- rhombohedral Br3 Cl7 Te1 W6 (space group R32): hybrid DFT (HSE06) calculated band-gap energy 3.20 eV
- orthorhombic O5 Pb1 Si2 (space group Pnna): hybrid DFT (HSE06) calculated band-gap energy 5.42 eV
- trigonal Al1 Ga2 Pt2 (space group P-3m1): r2SCAN+rVV10 calculated band-gap energy 0.00 eV
- orthorhombic K1 Li1 Sc2 Te4 (space group Cmcm): hybrid DFT (HSE06) calculated band-gap energy 1.31 eV
- tetragonal Mg17 Os1 S18 (space group P4/mmm): hybrid DFT (HSE06) calculated band-gap energy 1.13 eV
- ScHf2GeSi2 (space group Cmcm): DFT (r2SCAN) calculated band-gap energy 0.00 eV
- CdInCl3 (space group Pnma): hybrid DFT (HSE06) calculated band-gap energy 2.92 eV
- monoclinic Ga2 La3 Se7 (space group P2<sub>1</sub>): r2SCAN+rVV10 calculated band-gap energy 1.75 eV
- rhombohedral B1 Bi1 C1 K1 O6 Rb1 (space group R-3m): hybrid DFT (HSE06) calculated band-gap energy 4.67 eV
- beta-KBiSe<sub>2</sub>: r2SCAN+rVV10 calculated band-gap energy 1.48 eV; vs experiment: band gap = 1.09 eV (powder, diffuse reflectance)
- monoclinic Cs2 Li2 S1 Se1 (space group C2/m): hybrid DFT (HSE06) calculated band-gap energy 2.51 eV
- NaLi4Mg4Zn5BeAl5Te20 (space group I-4): hybrid DFT (HSE06) calculated band-gap energy 2.74 eV
- monoclinic Ba4 Sb2 Te1 (space group Cc): r2SCAN+rVV10 calculated band-gap energy 1.27 eV
- CaPuO4 (space group C2/m): hybrid DFT (HSE06) calculated band-gap energy 1.55 eV
- monoclinic Ga3 Pb1 Te4 (space group C2/m): hybrid DFT (HSE06) calculated band-gap energy 0.95 eV
- cubic Cu1 Ni6 Rh1 (space group Fm-3m): DFT (r2SCAN) calculated band-gap energy 0.00 eV
- tetragonal O1 S1 Te2 Zn4 (space group I-4): HSE06+D3 calculated band-gap energy 1.76 eV
- trigonal Al6 B1 Fe10 (space group P-31m): DFT (r2SCAN) calculated band-gap energy 0.00 eV
- orthorhombic As1 In7 P6 (space group Cmc2<sub>1</sub>): r2SCAN+rVV10 calculated band-gap energy 0.85 eV
- monoclinic As8 Br1 In23 Mn1 Se23 (space group Cm): hybrid DFT (HSE06) calculated band-gap energy 0.93 eV
- rhombohedral O6 Sn1 Sr4 (space group R-3c): hybrid DFT (HSE06) calculated band-gap energy 4.77 eV
- CuAu-ordered InAlAs2 (space group P-4m2): hybrid DFT (HSE06) calculated band-gap energy 1.53 eV
- anti-CdCl2-type Cs<sub>2</sub>O (space group R-3m): evGW0 calculated band-gap energy 2.78 eV; vs experiment: band gap = 2.0 eV
- CaZn15S16 (space group P3m1): r2SCANh calculated band-gap energy 3.37 eV